- europium thiosilicate (Eu2SiS4) (P21/m): PBE+U highest spin moment of any atom 6.740 μ_B
- Mg2Hg2Se3Te (Cm): PBEsol+D3(BJ) (remark: doubtful: the gap is so narrow that the bands may be inverted) direction-averaged hole mass m_h (harmonic mean) 0.171 m_0
- titanium dioxide (TiO2) (Pbcn), in the GeO2 lattice: DFT-PBEsol ⟨d_NN⟩ 1.831 Å, ⟨d⟩ from the Ti site to its 6 NNs 1.910 Å
- TaNbAsP (Imm2), -0.5% (100) biaxial strain: DFT-r2SCAN theoretical bandgap 0.00 eV
- BaPbZr2O6 (Cm): DFT (LDA) formation energy per atom -3.23 eV atom⁻¹
- Ga7AlN8 (P3m1), -2% (0001) biaxial strain: DFT-PBEsol E_strain 12.91 meV atom⁻¹, direction-averaged in-plane stress σ_ip (positive for tension) -9.318 GPa
- Zr3TiZn8 (R3m), +0.75% [0001] uniaxial strain: DFT (LDA) theoretical bandgap 0.00 eV
- RuMnO4 (Cmmm): DFT-PBE (remark: doubtful) D(E) averaged from about 0.2 eV below to about 0.2 eV above E_F 0.494 states/eV per atom, degree of spin polarisation around E_F 28.69 %, highest spin moment of any atom 2.613 μ_B
- Mo2Se3Te (P3m1), -1% (0001) biaxial strain: PET-OMAD-S+D3(BJ) (machine-learned potential) atomic volume 19.4 Å³ per atom
- Pb2Ag2CTe (P-6m2), in the Ba2Ag2CTe lattice: PW91 D(E) averaged from about 0.2 eV below to about 0.2 eV above E_F 0.360 states/eV per atom
- Ti4FeS8 (F-43m): WC (remark: doubtful: it includes the strain energy of another functional's geometry) formation energy per atom -1.34 eV atom⁻¹
- Sc3InN4 (R-3m): DFT-PBEsol atomic volume 11.5 Å³ per atom
- Sn2GeSi (Pm), -3% [001] uniaxial strain: DFT-PBEsol E_strain 8.539 meV atom⁻¹, uniaxial normal stress (compression negative) -3.215 GPa
- Sn3ZnO4 (Pm-3m): DFT-PBEsol D(E) averaged from about 0.2 eV below to about 0.2 eV above E_F 0.239 states/eV per atom
- Al3InP4 (P-43m), in the Al3InAs4 lattice: DFT (LDA) theoretical lowest direct bandgap 1.659 eV
- gallium phosphide (GaP), +2% (110) biaxial strain: DFT-PBEsol theoretical density 4.044 g/cm3, ⟨d_NN⟩ 2.366 Å, shortest Ga–neighbor distance in the first coordination shell 2.366 Å, longest Ga–X distance (X = first-shell neighbor) 2.389 Å, lattice strain perpendicular to the (110) planes -0.992 %; vs observed: unstrained GaP (F-43m): density 4.14 g/cm³
- AlBSb2, sheet: PBE0@PBE theoretical lowest direct bandgap 2.117 eV
- Cu3Se2 (P-421m), +1% biaxial strain in the (001) plane: PET-MAD-S 1.6 (machine-learned potential) E_strain 0.896 meV atom⁻¹, direction-averaged in-plane stress σ_ip (positive for tension) 0.831 GPa
- TiMoCoNi (F-43m): DFT-r2SCAN theoretical bandgap 0.00 eV
- Sn5S4Se (Immm): SCAN (remark: doubtful: it includes the strain energy of another functional's geometry) formation energy per atom -0.36 eV atom⁻¹
- rubidium nickel fluoride (RbNiF3) (Pm-3m): DFT (LDA) atomic volume 12.4 Å³ per atom; vs observed: RbNiF3 (P63/mmc): volume 14.09 Å³/atom (diffraction)
- GeBi2S2Te2 (I-4m2): PBE0 theoretical lowest direct bandgap 0.564 eV
- YAgTe2 (P-421m), +1% [110] uniaxial strain: DFT-PBEsol (remark: without LO-TO splitting) highest optical phonon frequency at Γ 177 1/cm
- HfZrTi2O8 (Cm), -2% [010] uniaxial strain: DFT-r2SCAN theoretical lowest direct bandgap 3.890 eV